Experimentally, unstrained Cs6OCl4 (R-3c) has a volume of 38.18 Å³/atom (diffraction). According to PET-OMat-S+D3(BJ) (machine-learned potential), rhombohedral Cs$_6$OCl$_4$ (space group No. 167) ((0001) biaxial strain, ε = +1%) has a volume of 39.3 Å3/atom. When unstrained Cu2ZnGeSe4 (I-42m) is measured, the volume is 21.73 Å³/atom (diffraction). At the DFT-PBEsol level, tetragonal CZGeSe (Cu$_2$ZnGeSe$_4$) (space group No. 82) (under uniaxial strain of -3% in the [110] direction) shows a volume of 21.2 Å3/atom. At the GFN1-xTB (tight binding) level, monoclinic W$_2$Se$_3$S (space group No. 8) ((100) biaxial strain, ε = -1.5%) shows a volume of 17.8 Å3/atom. Experimentally, unstrained CsYCdSe3 (Cmcm) has a volume of 30.91 Å³/atom (153 K, diffraction). According to PET-OMAD-S (machine-learned potential), CsYCdSe3 (space group Cmcm) (-1% biaxial strain in the (010) plane) has a volume of 30.1 Å3/atom. At the MACE-MPA-0 (machine-learned potential) level, trigonal NbAlN$_2$ (space group No. 164) ((0001) biaxial strain, ε = -2.4%) shows a volume of 9.5 Å3/atom. According to PET-OMat-S+D3(BJ) (machine-learned potential), monoclinic W$_4$Se$_7$Te (space group No. 8) ((100) biaxial strain, ε = -1.2%) has a volume of 20.3 Å3/atom. At the vdW-DF-cx level, hexagonal SnZnS$_2$ (space group No. 187) shows a volume of 26.8 Å3/atom. According to TPSS, orthorhombic TiNbMoN$_3$ (space group No. 44) has a volume of 10.3 Å3/atom. At the r²SCAN+rVV10 level, cubic InAlO$_3$ (space group No. 221) shows a volume of 9.8 Å3/atom. When Mg (P63/mmc) is measured, the volume is 23.24 Å³/atom (diffraction). According to PBE+D3(BJ), hcp elemental magnesium (space group No. 194) has a volume of 22.2 Å3/atom. According to DFT-PBE, monoclinic ZrNb$_5$ (space group No. 10) (under uniaxial strain of +1.5% in the [010] direction) has a volume of 18.8 Å3/atom. Experimentally, Ag2ZnC4N4S4 (C2/c) has a volume of 19.50 Å³/atom (178 K, diffraction). At the PET-OMat-S (machine-learned potential) level, Ag2ZnC4N4S4 (space group C2/c) shows a volume of 22.5 Å3/atom. At the PET-MAD-S 1.6 (machine-learned potential) level, ScAlN2 (space group P4/mmm) (+1% biaxial strain in the (001) plane) shows a volume of 10.1 Å3/atom. As measured, unstrained MgTe (P63mc) has a volume of 32.42 Å³/atom (diffraction). At the SevenNet-l3i5+D3(BJ) (machine-learned potential) level, NiAs-type magnesium telluride (space group No. 194) ((10-10) biaxial strain, ε = -2%) shows a volume of 24.9 Å3/atom. At the GFN1-xTB (tight binding) level, rhombohedral InGaN$_2$ (space group No. 160) shows a volume of 14.9 Å3/atom. Experimentally, InGaO3 (P63/mmc) has a volume of 11.42 Å³/atom (diffraction). At the MACE-MPA-0 (machine-learned potential) level, InGaO3 (space group R32) shows a volume of 11.6 Å3/atom. In experiments on RuAs2 (Pnnm), the volume is 16.61 Å³/atom (diffraction). According to DFT-r2SCAN, anduoite (ruthenium diarsenide) has a volume of 16.9 Å3/atom. According to PBE+D3(BJ), monoclinic BiSb$_3$Te$_6$ (space group No. 8) ((001) biaxial strain, ε = +2%) has a volume of 31.7 Å3/atom. At the DFT-PBE level, CuPt-ordered Ga$_2$PAs shows a volume of 22.3 Å3/atom. At the DFT-PBE level, orthorhombic Al$_4$P$_2$AsSb (space group No. 25) (pressure: 1.5 GPa) shows a volume of 23.1 Å3/atom. According to SevenNet-l3i5 (machine-learned potential), tetragonal InLiSe (space group No. 123) has a volume of 26.3 Å3/atom. In experiments on unstrained Ba2YNbO6 (Fm-3m), the volume is 14.99 Å³/atom (diffraction). At the LAK level, double perovskite barium yttrium niobate ((111) biaxial strain, ε = -2%) shows a volume of 15.3 Å3/atom. According to DFT-PBEsol, Cr4ZrMo3N8 (space group Cm) (-3.6% uniaxial strain along [010]) has a volume of 9.0 Å3/atom. According to MACE-MPA-0 (machine-learned potential), orthorhombic RuNi$_3$Si$_8$ (space group No. 65) ((001) biaxial strain, ε = +1%) has a volume of 14.0 Å3/atom. At the MACE-MPA-0+D3(BJ) (machine-learned potential) level, triclinic Hf$_2$ZrSi$_3$N$_8$ (space group No. 1) ((010) biaxial strain, ε = -2%) shows a volume of 11.1 Å3/atom. At the DFT (LDA) level, rhombohedral NaGaOTe (space group No. 160) (pressure: 2 GPa) shows a volume of 16.7 Å3/atom. According to DFT-r2SCAN, monoclinic HfTaPd$_2$Si$_4$ (space group No. 6) ((100) biaxial strain, ε = +2%) has a volume of 16.2 Å3/atom. According to PET-OMat-S (machine-learned potential), SnCd3O4 (space group P3m1) has a volume of 17.4 Å3/atom. At the revPBE level, monoclinic FeNiO$_2$ (space group No. 12) ((100) biaxial strain, ε = +1%) shows a volume of 10.0 Å3/atom. At the DFT-PBEsol level, tetragonal SrAgNiAs$_2$ (space group No. 119) ((001) biaxial strain, ε = +1%) shows a volume of 19.3 Å3/atom. At the rev-vdW-DF2 level, rhombohedral BiSb$_3$Se$_3$Te$_3$ (space group No. 160) (pressure: 3 GPa) shows a volume of 28.4 Å3/atom. According to DFT-PBEsol, monoclinic GaAl$_3$N$_4$ (space group No. 8) ((001) biaxial strain, ε = -1%) has a volume of 10.6 Å3/atom.